DFT-r2SCAN predicts that Sc5Ga3 intermetallic (#193) has a volume per atom of 21.0 Å³/atom. DFT-r2SCAN predicts that RbLa(NH2)4 (#15) has a volume per atom of 12.8 Å³/atom. r2SCAN+rVV10 predicts that K3USb3Se8 (#166) has a volume per atom of 30.7 Å³/atom. DFT-r2SCAN predicts that the lanthanum yttrium gallium oxide LaYGa2O6 (#26) has a volume per atom of 11.5 Å³/atom. DFT-r2SCAN predicts that the actinium indium plutonium oxide AcInPuO6 (#163) has a volume per atom of 16.1 Å³/atom. Measurements on Tl2SnS3 (C2/m) find a volume of 27.15 Å³/atom (diffraction). r2SCAN+rVV10 gives the thallium tin sulfide Tl2SnS3 (#2) a volume per atom of 28.5 Å³/atom. DFT-r2SCAN predicts that the lithium thallium neptunium sulfide Li2Tl2NpS4 (#12) has a volume per atom of 23.4 Å³/atom. Measurements on Eu4Ir (I41/amd) find a volume of 37.28 Å³/atom (diffraction). DFT-r2SCAN predicts that Eu4Ir (I41/amd) has a volume per atom of 34.6 Å³/atom. r2SCAN+rVV10 gives Bi2AlS4Cl (C2/m) a volume per atom of 22.3 Å³/atom. DFT-r2SCAN predicts that the zirconium manganese silicide ZrMnSi (#129) has a volume per atom of 16.2 Å³/atom. DFT-r2SCAN gives the barium palladium antimonide BaPd3Sb2 (#12) a volume per atom of 23.6 Å³/atom. DFT-r2SCAN predicts that magnesium hafnate (#62) has a volume per atom of 11.3 Å³/atom. DFT-r2SCAN gives Pd2Cu4Au5 intermetallic (#2) a volume per atom of 15.0 Å³/atom. DFT-r2SCAN gives Ti2Ta5 (I4/mmm) a volume per atom of 17.9 Å³/atom. DFT-r2SCAN gives the magnesium zirconium sulfide MgZr4S8 (#12) a volume per atom of 21.9 Å³/atom. r2SCAN+rVV10 gives Fe(BC4N4)2·2H2O (#122) a volume per atom of 13.5 Å³/atom. DFT-r2SCAN predicts that Ca3Au3Ga intermetallic (#12) has a volume per atom of 23.9 Å³/atom. DFT-r2SCAN predicts that Pd2Cu2Au7 intermetallic (#71) has a volume per atom of 16.6 Å³/atom. DFT-r2SCAN predicts that MgNiRhIn intermetallic (#216) has a volume per atom of 15.0 Å³/atom. DFT-r2SCAN predicts that Sc6CoRu5 intermetallic (#71) has a volume per atom of 16.2 Å³/atom. DFT-r2SCAN gives LaNiAl9 intermetallic (#194) a volume per atom of 17.6 Å³/atom. r2SCAN+U gives BaCaCo2Fe2O7 (#1) a volume per atom of 13.9 Å³/atom. DFT-r2SCAN gives Sr2MgPt3Al4 intermetallic (#115) a volume per atom of 20.5 Å³/atom. DFT-r2SCAN predicts that MgAg8Au2 intermetallic (#12) has a volume per atom of 17.4 Å³/atom.